DFT results

SevenNet-l3i5 (machine-learned potential) run on orthorhombic Ta4NbAu (space group Amm2, orthorhombic) finished: cell volume per atom = 18.3 A^3/atom
PBEsol run on cubic ThS2 (space group Fm-3m, cubic) finished: cell volume per atom = 23.9 A^3/atom [experiment: ThS2 (Pnma): volume 22.29 Å³/atom (diffraction)]
r2SCAN run on SnPtGe (space group F-43m) finished: cell volume per atom = 20.5 A^3/atom
SevenNet-0 (machine-learned potential) run on BaInAs (space group Pnma) finished: cell volume per atom = 33.4 A^3/atom
r2SCAN run on orthorhombic Y2Sb (space group Pnma, orthorhombic) finished: cell volume per atom = 28.6 A^3/atom
PBEsol run on tetragonal Ca2Sn2Se3S (space group I4/mmm, tetragonal) finished: cell volume per atom = 25.3 A^3/atom
SevenNet-l3i5+D3(BJ) (machine-learned potential) run on monoclinic Ba3Sr3TiO8 (space group C2/m, monoclinic) finished: cell volume per atom = 18.7 A^3/atom
r2SCAN run on hexagonal Sc2Se (space group P63/mmc, hexagonal) finished: cell volume per atom = 22.9 A^3/atom
SG4 run on Al4PAs2Sb (space group I-42m) finished: cell volume per atom = 23.5 A^3/atom
PET-OMat-S (machine-learned potential) run on CeNiSi4 (space group Cmcm) finished: cell volume per atom = 16.3 A^3/atom
HSE12s run on tetragonal VCo2Ge (space group I4/mmm, tetragonal) finished: cell volume per atom = 12.3 A^3/atom
PBEsol run on cubic Mn4AgAu3Cu4Al4 (space group P-43m, cubic) finished: cell volume per atom = 14.1 A^3/atom
PBEsol run on monoclinic Ba2Ag2Al2Ga3Sn (space group C2, monoclinic) finished: cell volume per atom = 23.2 A^3/atom
PET-MAD-S 1.6 (machine-learned potential) run on monoclinic Hf2Se3 (space group P21/m, monoclinic) finished: cell volume per atom = 22.8 A^3/atom
PBEsol run on monoclinic LaY5As6 (space group C2/m, monoclinic) finished: cell volume per atom = 24.6 A^3/atom
MEAM (force field) run on monoclinic Mn3FeCo10 (space group Pm, monoclinic) finished: cell volume per atom = 11.3 A^3/atom
r2SCAN run on rhombohedral Ba2PtSi (space group R3m, rhombohedral) finished: cell volume per atom = 37.3 A^3/atom
LDA run on orthorhombic Ca2Sr6NiPd (space group Amm2, orthorhombic) finished: cell volume per atom = 36.9 A^3/atom
r2SCAN run on orthorhombic V11Ir (space group Immm, orthorhombic) finished: cell volume per atom = 13.2 A^3/atom
r2SCAN run on orthorhombic AgSbS (space group Pnma, orthorhombic) finished: cell volume per atom = 27.2 A^3/atom
PBEsol run on monoclinic ScRh2Pt2In3 (space group Cm, monoclinic) finished: cell volume per atom = 16.6 A^3/atom
LDA run on Ga3PAsSb (space group Cmc21) finished: cell volume per atom = 23.0 A^3/atom
HSE06 run on rhombohedral Cs4Na4Tl4Bi3Sb (space group R3m, rhombohedral) finished: cell volume per atom = 41.6 A^3/atom
PBEsol run on monoclinic Ti3PdNi3P4 (space group Pm, monoclinic) finished: cell volume per atom = 13.4 A^3/atom
r2SCAN+SOC run on trigonal CsKCd2Sb2 (space group P-3m1, trigonal) finished: cell volume per atom = 37.6 A^3/atom
r2SCAN run on orthorhombic Ni2VP3 (space group Pmc21, orthorhombic) finished: cell volume per atom = 12.2 A^3/atom
r2SCAN run on orthorhombic KAlSTe (space group I212121, orthorhombic) finished: cell volume per atom = 30.9 A^3/atom
WC run on monoclinic Ag2Ga2GeO6 (space group C2/m, monoclinic) finished: cell volume per atom = 12.8 A^3/atom
r2SCAN run on orthorhombic Sc3BiTe2 (space group Immm, orthorhombic) finished: cell volume per atom = 26.0 A^3/atom
PBEsol run on orthorhombic Fe5Ni6Ge (space group Immm, orthorhombic) finished: cell volume per atom = 10.9 A^3/atom
optB88-vdW run on PdPt3Ge2 (space group Pmc21) finished: cell volume per atom = 16.2 A^3/atom
r2SCAN run on trigonal RhPt2Ga2 (space group P-3m1, trigonal) finished: cell volume per atom = 15.4 A^3/atom